Calculated properties

We ran r2SCAN on Ba₂₄NiMo₇O₄₈ (P1, #1) and found that its volume is 16.1 Å³/atom.
When Nb₂FeCo₃ (P6₃/mmc, #194) is calculated with r2SCAN, the volume is 13.1 Å³/atom.
When Sr2GeSe4 (Ama2) is calculated with r2SCAN+rVV10, the volume is 28.7 Å³/atom. Measurements on Sr2GeSe4 (Ama2) find a volume of 28.70 Å³/atom (diffraction).
When Ta₃Mo₃N₄ (P4mm, #99) is calculated with r2SCAN, the volume is 11.6 Å³/atom.
When Zn₃Se₂S (Cc, #9) is calculated with r2SCAN+rVV10, the volume is 21.4 Å³/atom.
When cristobalite-type BAsO4 (I-4) is calculated with HSE06, the volume is 11.6 Å³/atom. Measurements on BAsO4 (I-4) find a volume of 11.26 Å³/atom (diffraction).
We ran r2SCAN on Ba₂CuSi (Amm2, #38) and found that its volume is 31.1 Å³/atom.
When SrAuGa (P2₁3, #198) is calculated with r2SCAN+rVV10, the volume is 25.7 Å³/atom.
We ran HSE06 on BaTi6O13 (P-1) and found that its volume is 11.5 Å³/atom. When BaTi6O13 (P-1) is measured, the volume is 11.44 Å³/atom (diffraction).
When K₃AuI₆ (P2₁/c, #14) is calculated with r2SCAN+rVV10, the volume is 40.3 Å³/atom.
We ran r2SCAN on SrCa3O4 (C2/m) and found that its volume is 14.6 Å³/atom.
We ran r2SCAN on Li₅InSn (R3m, #160) and found that its volume is 18.2 Å³/atom.
We ran r2SCAN on LiAgGa (P6₃/mmc, #194) and found that its volume is 16.4 Å³/atom.
We ran r2SCAN on La2Sc2Si2O (I4/mmm) and found that its volume is 21.6 Å³/atom.
We ran r2SCAN on Gd₇Sc₈RuO₁₆ (Pm, #6) and found that its volume is 17.4 Å³/atom.
We ran r2SCAN+rVV10 on AgCuZrTe3 (C2/m) and found that its volume is 26.6 Å³/atom.
When Ni16Ti7GeO32 (P-43m) is calculated with HSE06, the volume is 10.3 Å³/atom.
When Ba₄Sn₁₁NbO₁₆ (Pm, #6) is calculated with r2SCAN, the volume is 19.5 Å³/atom.
When BaPtAl6 (Imm2) is calculated with r2SCAN, the volume is 20.2 Å³/atom.
When K₂TaNiSe₄ (C2/c, #15) is calculated with r2SCAN+rVV10, the volume is 28.2 Å³/atom.
We ran r2SCAN+U on MgNiMnO₄ (P4₁22, #91) and found that its volume is 10.2 Å³/atom.
We ran r2SCAN on Co₄₇NiGa₁₆ (Fmm2, #42) and found that its volume is 11.4 Å³/atom.
When Y₃N₂ (R3̄m, #166) is calculated with r2SCAN+rVV10, the volume is 18.3 Å³/atom.
We ran r2SCAN on FeGa (P4/mmm) and found that its volume is 12.9 Å³/atom. When FeGa (R-3m) is measured, the volume is 13.33 Å³/atom (diffraction).